DFT results

crystal; symmetry; case; method; remark; volume per atom [A^3/atom]; measured
GaAlNiY; #36; -; MS-B86bl; -; 17.6; -
Ti2Zr2C3N; #166; -; DFT (r2SCAN); -; 11.5; -
C14H10P2; #14; -; rVV10; -; 11.1; -
Ti8SiGeC4S2; Imm2; at 8 GPa; DFT-PBEsol; -; 12.0; -
Ni4Zr2HfGe4; #71; uniaxial strain ε = -0.5% along [100]; DFT-PBEsol; -; 14.6; -
GaIrTiBe; #216; -; hybrid DFT (HSE06); -; 13.2; -
K2N2F; #12; -; DFT (r2SCAN); doubtful: two programs disagree under PBEsol; 18.3; -
AgCuSc2O4; #12; 3 GPa; DFT-PBEsol; -; 12.8; -
C7H8O; #4; -; MACE-MPA-0+D3(BJ) (machine-learned potential); -; 9.5; volume = 9.56 Å³/atom (210 K, diffraction)
C3H20N4S10; Fmm2; -; HSE06+D3(BJ); -; 13.6; -
Cu2Ba2Te2Se; #12; -; PET-OMat-S (machine-learned potential); -; 33.7; -
Y2La4C3Se3; #12; -; DFT (r2SCAN); -; 23.4; -